Cr3Si-type Nb₃Rh, uniaxial [110] strain of -1% by HSE06 -> calculated band gap 0.00 eV [measured: unstrained Nb3Rh (Pm-3n): band gap = 0 eV (a metal, no gap)]
NbIrCuAl (space group F4̄3m, #216) by optB88-vdW -> calculated band gap 0.00 eV
Ba₂ZnH₆ (space group P3̄m1, #164), ε_biax = +2.4% in the (0001) plane by r2SCAN -> calculated band gap 1.85 eV
Ta₄NbW (space group Amm2, #38) by revTPSS -> calculated band gap 0.00 eV
MgTiAuAg (space group F4̄3m, #216) by r2SCAN+SOC -> calculated band gap 0.00 eV
CaAl₂PtPb (space group Fmm2, #42) by HISS -> calculated band gap 0.00 eV
NbWMo₄ (space group P1̄, #2) by PBEsol -> calculated band gap 0.00 eV
Ti₃SiN₂ (space group P6₃/mmc, #194) by HSE06 -> calculated band gap 0.00 eV
InS (space group R-3m) by rev-vdW-DF2 -> calculated band gap 0.58 eV [measured: InS (orthorhombic, Pnnm): band gap = 1.9 eV]
TiSn₂O₆ (space group P3̄1m, #162), keeping the ZrSn₂O₆ lattice by PBEsol+DMFT -> calculated band gap 3.54 eV
Ba₂InSi₃ (space group Cm, #8) by BEEF-vdW -> calculated band gap 0.00 eV
Bi₄Te₃ (space group R3̄m, #166) by HISS+SOC -> calculated band gap 0.00 eV
ZnAu₂Al (space group P4/mmm, #123) by HSE06 -> calculated band gap 0.00 eV
Y₂IrNi₃ (space group R3̄m, #166) by AM05 -> calculated band gap 0.00 eV
ScAu₂Sn (space group P4/mmm, #123) by PBEsol -> calculated band gap 0.00 eV
Mg₃ZnSTe₃ (space group R3m, #160) by HSE06 -> calculated band gap 2.47 eV